Calculated properties

formula, symmetry, system, functional, remark, result, observed
T2-MgAl₂C₂, -, -, r2SCAN, -, cell volume per atom 11.4 A^3/atom, "volume 11.49 Å³/atom (298 K, diffraction)"
Mn7Fe, Im-3m, -, "r2SCAN+DMFT at 600 K with a fixed double counting, paramagnetic, with an assumed rate for phonons", -, DMFT-calculated specific electrical resistance at 600 K 107 micro-ohm cm; thermoelectric power calculated within DMFT at 600 K -3.7 μV/K, -
(111) Lu₄Hf₃O₁₂ surface, "P1̄, no. 2", -, r2SCAN, -, E_surf 1.06 J/m2, -
Ag₂CdSiTe₄, "I4̄, no. 82", -, perturbation theory (r2SCAN), -, ε_inf specified in the AMSET settings 9.1, -
PtCuGa₄, "P4/mmm, no. 123", -, "Ziman's formula (on r2SCAN's electron-phonon coupling, with PBEsol's spin-orbit correction)", -, phonon-limited (1/ρ)(dρ/dT) at T = 300 K 0.350 % per K, -
Cs₂Re₂S₅, "R3̄c, no. 167", -, "Meep, on r2SCAN+rVV10 with the gap of HSE06", -, WGP extinction ratio at λ = 193 nm 31.6 dB; TM transmittance of the wire grid at 193 nm 30 %, -
W3MnB4, Pmm2, -, "r2SCAN+DMFT at 600 K with a fixed double counting, paramagnetic, with an assumed rate for phonons", -, DMFT-calculated specific electrical resistance at 600 K 66 micro-ohm cm; thermoelectric power calculated within DMFT at 600 K 1.9 μV/K, -
AuSbSe, Pca21, -, "strained cells' levels (r2SCAN, without spin-orbit coupling)", -, deformation potential constant E1 for electrons 1.6 eV, -
Pr6IrO12, R-3, (0001) surface, r2SCAN, -, E_surf 0.81 J/m2, -
InAsO₃, "Pnma, no. 62", -, HSEsol, -, calculated lowest direct bandgap 3.51 eV; crystal density 6.52 g/cc; formation energy with respect to competing phases 48 meV atom⁻¹, -
ThUC2, R-3m, -, r2SCAN, -, formation enthalpy -0.36 eV/atom, -
Ca₄In₂N, "I4₁/amd, no. 141", -, r2SCAN, -, crystal density 3.86 g/cc; formation energy with respect to competing phases -36 meV atom⁻¹; cohesive energy per atom 3.36 eV/atom; total DOS at the Fermi energy 0.28 per eV per atom, Ca4In2N (tetragonal): density 3.82 g/cm³ (X-ray density from lattice parameters)
ScB₃O₆, "Ibam, no. 72", temperature: 300, r2SCAN, -, "κph ∥ c (300 K, BTE, r2SCAN) 9.75 W m-1 K-1", -
LaI2Br, Cmcm, (041) surface, r2SCAN+rVV10, -, E_surf 0.16 J/m2, -
CrSnSbO₆, "P4₂nm, no. 102", -, r2SCAN+U, -, shear modulus μ 110 GPa; elastic modulus (E) 283 GPa, -
CdBeSe₂, "Pna2₁, no. 33", -, r2SCAN+rVV10, -, "κ_lat along the a axis at 300 K from the phonon Boltzmann equation in r2SCAN 5.97 W m-1 K-1; κL along b at 300 K (r2SCAN, phonon BTE) 7.11 W m-1 K-1; κph ∥ c (300 K, BTE, r2SCAN) 6.57 W m-1 K-1; phonon MFP at 50% of cumulative κL at 300 K from the Boltzmann transport equation with r2SCAN 242.1 nm; κL (avg., isotopically pure, 300 K, r2SCAN-BTE) 6.70 W m-1 K-1; τ_4ph⁻¹/τ_tot⁻¹ for heat-carrying modes (r2SCAN-BTE, T = 300 K) 11.0 %", -
silver gallium ditelluride (AgGaTe₂), "I4̄2d, no. 122", "temperature: 300, mass of: Ag, mass: 6.9", "Boltzmann equation in r2SCAN, with Ag's mass set to 6.9", -, "directionally averaged κL at 300 K from the r2SCAN phonon BTE with one element's mass altered 4.08 W m-1 K-1; lattice thermal conductivity along the most conductive direction at 300 K (BTE, r2SCAN, atomic mass of one element changed) 4.17 W m-1 K-1; lattice thermal conductivity along the least conductive direction at 300 K (BTE, r2SCAN, one element's atomic mass modified) 3.89 W m-1 K-1; lattice thermal conductivity anisotropy κ_max/κ_min at 300 K with one element's mass changed (BTE, r2SCAN) 1.07; isotopically pure average lattice thermal conductivity at 300 K (r2SCAN, BTE, one element's mass changed) 4.14 W m-1 K-1; r²SCAN BTE mode-averaged phonon linewidth normalized by frequency at 300 K with mass substitution on one element 2.72 %", -
Cu₂Ti₃O₈, "C2/m, no. 12", -, r2SCAN+U, -, crystal density 4.65 g/cc; formation energy with respect to competing phases 85 meV atom⁻¹, -
La₃Ga₅SnO₁₄, "P321, no. 150", -, r2SCANh, -, cell volume per atom 13.2 A^3/atom, volume 13.19 Å³/atom (diffraction)
chalcopyrite BeSnAs2, I-42d, -, HSE06, -, HSE06 BTE lattice thermal conductivity κL in the best-conducting direction at 300 K 28.20 W m-1 K-1; increase in lattice thermal conductivity on isotopic purification at 300 K (HSE06) 7.2 %, -
NiTaO4, I41md, -, r2SCAN+U, without scattering by spins, "r2SCAN+U phonon thermal conductivity in the a direction at 300 K from Boltzmann transport theory 7.71 W m-1 K-1; lattice contribution to the thermal conductivity along b at 300 K (Peierls–Boltzmann equation, r2SCAN with a Hubbard U correction) 7.71 W m-1 K-1; c-axis lattice thermal conductivity at 300 K from the Boltzmann transport equation with r2SCAN+U 10.03 W m-1 K-1; largest principal value of the r2SCAN+U BTE lattice thermal conductivity tensor at 300 K 10.03 W m-1 K-1; average κL at 300 K without isotope scattering (r2SCAN+U, phonon BTE) 8.51 W m-1 K-1", -
AuGeTe, P3m1, -, r2SCAN+rVV10, -, total magnetic moment per atom 0.00 Bohr magnetons per atom, -
CsCuO, "Cmcm, no. 63", -, "HSE06 with independent particles, at long wavelengths", -, Δn(ω→0) (IPA on HSE06 bands) 0.207; HSE06 independent-particle refractive index in the long-wavelength limit 1.84, -
TiGaSi, "Cmcm, no. 63", -, r2SCAN, -, shear modulus μ 90 GPa; elastic modulus (E) 219 GPa, -